{"compound": "palladium", "lab value": "bulk modulus 193.06 GPa (cubic, 298 K)", "method": "EAM (force field)", "bulk modulus [GPa]": 195}
{"compound": "In3O4Br", "space_group": "P4/mmm, No. 123", "system": "at a pressure of 4 GPa", "method": "PBE+D3(BJ)", "remark": "doubtful", "density of states within about 0.2 eV of the Fermi level [states/eV per atom]": 0.092}
{"compound": "Ru2Co3Cu5", "space_group": "P-6m2", "system": "+2% biaxial strain in the (10-10) plane, other dimensions held", "method": "PBE", "net moment [μB per atom]": 0.40}
{"compound": "indium gallium zinc oxide", "space_group": "R3m, No. 160", "system": "biaxial ε∥ = +0.8%, (0001) plane", "method": "RPBE", "remark": "doubtful", "hole mass (harmonic mean over directions) [m_e]": 1.127}
{"compound": "MoWSe2Te2", "space_group": "P-6m2, No. 187", "system": "biaxial ε∥ = -0.5%, (0001) plane", "method": "PBE+D3(BJ)", "remark": "without LO-TO splitting", "top optical phonon [cm⁻¹]": 338}
{"compound": "zinc(II) oxide", "system": "-2% strain applied along the [0001] axis", "lab value": "unstrained ZnO (P63mc): volume 11.90 Å³/atom (293 K, diffraction)", "method": "Tersoff (force field)", "volume [Å³ per atom]": 11.7}
{"compound": "tungsten telluride", "system": "free-standing 2D crystal", "method": "HSE03", "electron affinity [eV]": 3.57}
{"compound": "NbAs2", "space_group": "C2/m", "system": "+4.5% shear strain between [010] and [100]", "method": "PBEsol", "density of states within about 0.2 eV of the Fermi level [states/eV per atom]": 0.101}
{"compound": "indium(II) telluride", "space_group": "P63/mmc, No. 194", "lab value": "InTe (P63/mmc): band gap 1.8 eV (film, 2 layers, scanning tunnelling spectroscopy)", "method": "HSE06@PBE", "computed smallest direct gap [eV]": 0.837}
{"compound": "lanthanum aluminum germanide", "space_group": "I41md, No. 109", "lab value": "volume 23.23 Å³/atom (diffraction)", "method": "PBEsol", "volume [Å³ per atom]": 22.8}
{"compound": "FeBa2TeO6", "space_group": "P4/mmm, No. 123", "system": "P4/mmm site ordering, fraction of unlike pairs = 67%", "method": "PBEsol", "density of states within about 0.4 eV of the Fermi level [states/eV per atom]": 0.230, "spin polarisation near the Fermi level [%]": -52.14, "largest spin moment on one atom [μB]": 3.611, "energy relative to the Fm-3m order [meV/atom]": 33.72}
{"compound": "Ru3Hf", "space_group": "Pm-3m, No. 221", "method": "LDA", "remark": "doubtful", "net moment [μB per atom]": 0.00}
{"compound": "Cd6S2SeTe3", "space_group": "Cm, No. 8", "system": "biaxial ε∥ = +1%, (001) plane", "method": "PBE+D3", "computed band gap [eV]": 0.63}
{"compound": "AlCrTiC", "space_group": "P-3m1, No. 164", "system": "biaxial ε∥ = -2%, (0001) plane", "method": "WC", "computed band gap [eV]": 0.00}
{"compound": "CoNiCu2", "space_group": "Pmm2", "system": "+2% uniaxial strain along [100]", "method": "PBE", "volume [Å³ per atom]": 11.4}
{"compound": "Ca3PSb", "space_group": "Pmm2", "system": "-2.25% biaxial strain in the (010) plane", "method": "HSE06@PBE", "computed band gap [eV]": 0.75}
{"compound": "6H-SiC", "space_group": "P63mc", "method": "MEAM (force field)", "energy relative to the R3m structure [meV/atom]": -1.14}
{"compound": "MnZn5O6", "space_group": "Cm", "method": "PBEsol+U", "remark": "not the ground state", "largest spin moment on one atom [μB]": 4.570}
{"compound": "AlBNP", "space_group": "P-6m2", "method": "r²SCAN+D3(BJ)-ATM", "energy of formation [eV per atom]": -0.57}
{"compound": "AlGa5P6", "space_group": "Pm, No. 6", "method": "PBEsol", "lattice constant a [Å]": 6.665, "lattice constant b [Å]": 3.850, "lattice constant c [Å]": 9.427, "density [g/cm³]": 3.853, "mean distance to the nearest neighbour [Å]": 2.355, "β of the conventional cell [°]": 90.02}
{"compound": "Ga4As3Bi", "space_group": "Pmm2, No. 25", "system": "biaxial ε∥ = -0.75%, (001) plane", "method": "GFN1-xTB (tight binding)", "energy relative to the unstrained cell [meV/atom]": 0.690, "mean in-plane stress, positive in tension [GPa]": -0.524}
{"compound": "Sb2STe2", "space_group": "R3m, No. 160", "system": "at a pressure of 3 GPa", "method": "PBE+D3(BJ)", "volume [Å³ per atom]": 26.8}
{"compound": "NbCuO3", "space_group": "Cc, No. 9", "method": "PBEsol", "energy relative to the R-3c structure [meV/atom]": -8.54}
{"compound": "GaAl2As3", "space_group": "P3m1", "system": "on the lattice of GaAl2P3", "method": "PBE", "remark": "without LO-TO splitting", "top optical phonon [cm⁻¹]": 413}
{"compound": "PdPtSn2", "space_group": "Pmn21", "method": "MACE-MPA-0 (machine-learned potential)", "lowest optical phonon at the zone centre (negative if imaginary) [cm⁻¹]": 48.81}
{"compound": "Ge3Si5", "space_group": "Amm2, No. 38", "system": "biaxial ε∥ = +2%, (100) plane", "method": "r2SCAN", "hole mass (harmonic mean over directions) [m_e]": 0.162}
{"compound": "Nb2TaCaO6", "space_group": "Cm, No. 8", "system": "using the BaTaNb2O6 cell parameters", "method": "LDA", "mean distance to the nearest neighbour [Å]": 2.027, "mean distance from the Ca site to its 12 nearest neighbours [Å]": 2.754}
{"compound": "Sn2SSe3", "system": "free-standing 2D crystal", "method": "rev-vdW-DF2", "remark": "doubtful", "mean electron mass [electron masses]": 0.33}
{"compound": "zinc metasilicate", "space_group": "Ibam, No. 72", "lab value": "ZnSiO3 (C2/c): volume 11.05 Å³/atom (diffraction)", "method": "MACE-MPA-0 (machine-learned potential)", "volume [Å³ per atom]": 14.5}
{"compound": "chalcopyrite copper aluminum telluride", "method": "PBE", "remark": "without LO-TO splitting", "top optical phonon [cm⁻¹]": 307}
{"compound": "Y2CdS4 thiospinel", "method": "HSE06", "computed smallest direct gap [eV]": 2.103}
{"compound": "cubic perovskite yttrium monoaluminate", "method": "r2SCAN", "mean electron mass [electron masses]": 0.48}